{"formula": "NiSe2", "sg": "Pa-3", "xc": "r2SCAN+rVV10", "DOS within ~0.4 eV of EF [states/eV per atom]": 0.606}
{"formula": "AlB2N2P", "sg": "I-4m2", "case": "-1.2% biaxial strain in the (001) plane", "xc": "r2SCAN", "hole effective mass (harmonic mean over directions) [m₀]": 0.364}
{"formula": "zinc-blende AlAs", "sg": "F-43m", "case": "+0.8% uniaxial strain along [001]", "xc": "PBE+D3", "remark": "without LO-TO splitting", "top zone-centre optical mode [cm⁻¹]": 351, "experiment": "unstrained AlAs (zinc blende, F-43m): highest zone-centre phonon = 363 cm⁻¹ (Raman)"}
{"formula": "Al3BN4", "sg": "P-43m, cubic", "xc": "PET-MAD-S 1.6 (machine-learned potential)", "mean atomic volume [Å³/atom]": 9}
{"formula": "Cu2InGaTe4", "sg": "I-4, tetragonal", "xc": "PET-OMAD-S (machine-learned potential)", "transverse elastic wave velocity in the polycrystal [km s⁻¹]": 1.837, "Debye temperature from elastic constants [K]": 201.0}
{"formula": "Al", "sg": "Fm-3m, cubic", "xc": "PBE", "DOS within ~0.2 eV of EF [states/eV per atom]": 0.406, "average electron speed at the Fermi level [10⁵ m/s]": 14.30, "ħω_p (directional average) [eV]": 12.39, "directionally averaged resistivity–mean free path product [10⁻¹⁶ Ω m²]": 5.082, "experiment": "plasma energy = 14.98 eV, product of resistivity and mean free path = 7.6 10⁻¹⁶ Ω m² (single crystal, by Fuchs' model, residual resistivity against thickness)"}
{"formula": "MoP", "sg": "P-6m2, hexagonal", "case": "+1.5% axial strain in the [1-100] direction", "xc": "PET-OMAD-S (machine-learned potential)", "strain energy per atom [meV per atom]": 1.982, "tension-positive uniaxial stress [GPa]": 2.980}
{"formula": "Zr2HfN3", "sg": "P-3m1", "case": "on the lattice of Zr2TiN3", "xc": "PBEsol", "mean NN distance [Å]": 2.211, "mean distance between the hafnium site and the 6 closest atoms [Å]": 2.200}
{"formula": "NbAs", "sg": "P-6m2, hexagonal", "xc": "PBEsol", "bulk elastic modulus [GPa]": 175, "experiment": "NbAs (tetragonal, I41md): bulk modulus = 180 GPa (high-pressure XRD)"}
{"formula": "SnSiO4", "sg": "Cmmm, orthorhombic", "xc": "SevenNet-l3i5 (machine-learned potential)", "mean atomic volume [Å³/atom]": 10}
{"formula": "SnSi3", "sg": "P3m1", "case": "-1% biaxial strain in the (0001) plane", "xc": "PBE", "mean atomic volume [Å³/atom]": 24}
{"formula": "cubic BaF2", "sg": "Fm-3m, cubic", "xc": "PBEsol", "a-axis length [Å]": 6.164, "D_calc [g/cc]": 4.973, "mean NN distance [Å]": 2.669, "d_min(F–first shell) [Å]": 2.669, "longest F–neighbour distance in the first coordination sphere [Å]": 2.669, "experiment": "a = 6.2 Å (cF12), density = 4.83 g/cm³ (fluorite)"}
{"formula": "AlB2-type TaB2", "sg": "P6/mmm, hexagonal", "case": "at p = 8 GPa", "xc": "PBEsol", "ρ0λ within the basal plane [10⁻¹⁶ Ω m²]": 5.683, "ρλ along the c-axis [10⁻¹⁶ Ω m²]": 5.337}
{"formula": "hcp Ag", "xc": "EAM (force field)", "remark": "without LO-TO splitting", "top zone-centre optical mode [cm⁻¹]": 172}
{"formula": "TaVN2", "sg": "P-6m2, hexagonal", "xc": "r2SCAN", "Hill-averaged shear modulus GH [GPa]": 254.7, "Hill-averaged Young's modulus [GPa]": 613.3, "elastic stiffness c11 [GPa]": 648.2, "elastic stiffness c12 [GPa]": 192.0, "elastic stiffness c13 [GPa]": 137.1, "elastic stiffness c33 [GPa]": 894.3}
{"formula": "ScSe", "sg": "P6_3/mmc, hexagonal", "xc": "PBEsol", "bulk elastic modulus [GPa]": 91}